Simulation summary

- Fe in Fm-3m, +1.5% uniaxial strain along [111], other dimensions held: WC (remark: doubtful: differences from other cells or methods may come from unequal k-meshes, smearings or other settings) net spin moment 0.45 μB/atom; vs measured: unstrained Fe (Im-3m): saturation moment per atom = 2.2 μB (bulk)
- L12 Fe3Ge, UUD spin structure: PBEsol net spin moment 0.47 μB/atom; vs measured: Fe3Ge (cubic L1_2 (ε1), Pm-3m): saturation moment per atom = 1.65 μB (0 K)
- mercury rhenium fluoride HgReF6 in #148: PBEsol net spin moment 0.12 μB/atom
- cesium rubidium gadolinium selenide CsRb3Gd4Se8 in #166: PBEsol net spin moment 1.75 μB/atom
- manganese sulfide MnS2 in #186: optB88-vdW net spin moment 0.94 μB/atom
- Cs2MnCl5Br in #107, all spins aligned parallel: HSE12s net spin moment 0.33 μB/atom
- VPtGa intermetallic in #63, -4.5% uniaxial strain parallel to [010]: r2SCAN net spin moment 0.00 μB/atom
- iron selenide Fe3Se4 in #227: r2SCAN (remark: not the ground state) net spin moment 1.41 μB/atom; vs measured: Fe3Se4 (C2/m): saturation moment per atom = 0.1286 μB (powder, experimental value quoted from Lambert-Andron 1969)
- Sc4CoAg3 intermetallic in #123, +2.4% uniaxial strain parallel to [001]: PBEsol net spin moment 0.04 μB/atom
- FeAu8 intermetallic in #139: r2SCAN net spin moment 0.37 μB/atom
- aluminum nickel oxide AlNiO3 in #161: HSE12s net spin moment 0.20 μB/atom
- TaCrNi6 intermetallic in #25: PBEsol net spin moment 0.00 μB/atom
- FePt6Ni intermetallic in #123, (001)-plane biaxial strain: -1%: PBEsol net spin moment 0.60 μB/atom
- NbFe2Co8 intermetallic in #12: PBEsol net spin moment 1.28 μB/atom
- Fe3Pt2PdNi6 in Pmm2: PBEsol net spin moment 1.14 μB/atom
- TaFe4Au intermetallic in #216: TM net spin moment 1.06 μB/atom
- manganese palladium platinum oxide MnPdPtO6 in #163, ferromagnetic (0001) planes stacked antiferromagnetically: LDA+U net spin moment 0.00 μB/atom
- magnesium cobalt platinum boride MgCoPt2B in #123, in the unit cell of MgCoNi2B: SCAN net spin moment 0.19 μB/atom
- Fe6BP2 in P-62m, spins ferromagnetic: r2SCAN-L net spin moment 1.28 μB/atom
- Cu2MnGeSe4 in #31: PBEsol net spin moment 0.61 μB/atom
- Ru2Ir4CoCu intermetallic in #21: r2SCAN net spin moment 0.34 μB/atom
- cesium uranium iodide Cs2UI6 in #164: HSE06 net spin moment 0.22 μB/atom
- TiIrCoCu intermetallic in #216: PBEsol net spin moment 0.13 μB/atom
- alpha-Sr2VO4 in #139, (100)-plane biaxial strain: -1.5%: HSE06 net spin moment 0.14 μB/atom
- ZrTiMoCo intermetallic in #99: TASK net spin moment 0.16 μB/atom
- wurtzite MnTe in #186: HSE06 (remark: not the ground state) net spin moment 2.50 μB/atom
- Co5Al7 in Amm2, +4.5% shear strain between [100] and [010]: r2SCAN net spin moment 0.25 μB/atom
- Cs2NaFeClF5 in #107: r2SCAN net spin moment 0.50 μB/atom
- Ti2Cu3 intermetallic in #63: r2SCAN net spin moment 0.29 μB/atom
- ReRu4Co3 in Cmm2, at 1.5 GPa: PBEsol net spin moment 0.14 μB/atom
- TaWCo6 intermetallic in #25: r2SCAN net spin moment 0.45 μB/atom
- WCo5 intermetallic in #65: r2SCAN net spin moment 1.01 μB/atom